{"formula": "ordered WSe0.25Te1.75", "sg": "No. 6", "xc": "PBE+D3(BJ)", "atomic volume [Å3/atom]": 24.0}
{"formula": "nickel disilicide (NiSi2)", "sg": "No. 225", "case": "Fe atom occupying a Ni lattice site (FeNi), substituted fraction x = 1/16", "xc": "AM05", "remark": "doubtful: it includes the strain energy of another functional's geometry", "energy of substitution [eV]": -0.84}
{"formula": "CaHCl", "sg": "P63/mmc", "case": "(11-20) surface, 7.7 Å film", "xc": "PBE", "specific surface energy [J/m²]": 0.47}
{"formula": "full-Heusler Co2MnSi", "case": "(110) face, 3.9 Å thick layer", "xc": "LDA", "remark": "doubtful", "electron spin polarization in an energy window around E_F [%]": 20.05}
{"formula": "KAlTe2", "sg": "I4/mcm", "case": "(101) surface, 8.0 Å film", "xc": "LDA", "remark": "doubtful: it includes the strain energy of another functional's geometry", "specific surface energy [J/m²]": 0.47}
{"formula": "W2HfMoS4Se4", "sg": "Pm", "xc": "PBE+D3(BJ)", "formation energy from the elements [eV/atom]": -0.87}
{"formula": "ordered Hf0.5Ti0.5Si2", "sg": "No. 38", "xc": "PBEsol", "lattice parameter a [Å]": 3.599, "b-axis length [Å]": 3.583, "unit-cell edge length c [Å]": 13.88, "density ρ [g cm⁻³]": 6.283, "nearest-neighbor distance averaged over all atoms [Å]": 2.521, "minimum interatomic distance [Å]": 2.401}
{"formula": "In2AlAsSb2", "sg": "No. 156", "case": "neutral As-on-In antisite (AsIn) (next to 1 As and 3 Sb), 24-atom supercell, +2% in-plane biaxial strain, (0001)-oriented in the ordered crystal's frame, pure-element reservoirs", "xc": "PET-OMat-S (machine-learned potential)", "formation energy E_f [eV]": 1.07}
{"formula": "TaSi3C4", "sg": "No. 8", "case": "neutral vacant Si site (VSi) (site 3 of 3), 24-site supercell", "xc": "r2SCAN", "remark": "doubtful: a label or description may not fit the structure that was computed", "mean radial shift ⟨Δr⟩ of the defect's first neighbours (negative if inward) [Å]": -0.066}
{"formula": "InAlO3", "sg": "No. 161", "xc": "PBEsol", "isotropic shear modulus μ (Hill approximation) [GPa]": 101.8, "isotropic Young's modulus in the Voigt–Reuss–Hill (VRH) scheme [GPa]": 257.2, "elastic stiffness c11 [GPa]": 376.0, "elastic stiffness c12 [GPa]": 155.3, "elastic stiffness c13 [GPa]": 92.39, "elastic stiffness c33 [GPa]": 251.1}
{"formula": "ordered W0.5Mo0.5Se2", "case": "atomically thin sheet", "xc": "WC", "valence band maximum below the vacuum level [eV]": 5.47}
{"formula": "molybdenum diphosphide (MoP2)", "sg": "No. 12", "case": "(100) face, 7.4 Å thick layer", "xc": "PBE", "electron work function [eV]": 4.67}
{"formula": "ordered Sb2S1.5Se1.5", "sg": "No. 6", "case": "neutral S self-interstitial (S(i)), 40-atom host supercell, chemical potentials taken from the elemental phases", "xc": "r2SCAN+D3(BJ)", "formation energy E_f [eV]": 0.75}
{"formula": "ZrMoSe2Te2", "sg": "No. 8", "case": "atomically thin sheet, 2 layers thick", "xc": "LDA", "D(E) averaged from about 0.2 eV below to about 0.2 eV above E_F [states/eV per atom]": 0.498}
{"formula": "GST-225 (Ge2Sb2Te5)", "sg": "No. 8", "case": "(010) face, 12.0 Å thick layer", "experimental value": "bulk Ge2Sb2Te5 (alloy, P-3m1): optical gap = 0.5 eV (optical absorption edge)", "xc": "r2SCAN", "calculated E_g (direct) [eV]": 0.626}
{"formula": "Pb2SnCd2S5", "sg": "No. 160", "case": "(11-20) face, 4.0 Å thick layer", "xc": "LDA", "CBM depth below vacuum [eV]": 3.48}
{"formula": "ordered Ge0.5Si0.5O2", "sg": "No. 5", "xc": "PBE", "remark": "doubtful", "hole effective mass (harmonic mean over directions) [m₀]": 2.766}
{"formula": "ordered Hf0.6Zr0.4C", "sg": "No. 166", "case": "N atom occupying a C lattice site (NC) (next to 6 Zr), with 6.67% nitrogen", "xc": "PBEsol", "lattice parameter a [Å]": 3.271, "unit-cell edge length c [Å]": 40.04, "average bond length at the dopant site (6 nearest neighbors) [Å]": 2.322, "volumetric strain based on volume per atom [%]": -0.448}
{"formula": "Sn2GeSe6", "sg": "No. 162", "xc": "LAK", "calculated band gap [eV]": 0.70}
{"formula": "Si3C2Ge", "sg": "Imm2", "case": "(100) surface, 6.4 Å film", "xc": "PBE", "CBM depth below vacuum [eV]": 4.69}
{"formula": "MgZnGe2Sb4", "sg": "I-4", "case": "neutral Ge vacancy (site 2 of 2), 32-atom cell", "xc": "PBEsol", "mean radial shift ⟨Δr⟩ of the defect's first neighbours (negative if inward) [Å]": -0.588, "max. displacement of host atoms [Å]": 0.625}
{"formula": "TiSiGe", "sg": "No. 13", "xc": "revPBE", "D(E) averaged from about 0.4 eV below to about 0.4 eV above E_F [states/eV per atom]": 0.351}
{"formula": "SnGe7Si4", "sg": "No. 156", "case": "P atom occupying a Si lattice site (PSi) (site 4 of 4), substituted fraction x = 1/12", "xc": "PBE", "calculated energy separation between the highest filled and lowest empty states [eV]": 0.000}
{"formula": "caesium dichloroiodide (CsICl2)", "sg": "No. 166", "case": "(10-10) face, 7.2 Å thick layer", "xc": "MACE-MPA-0+D3(BJ) (machine-learned potential)", "specific surface energy [J/m²]": 0.20}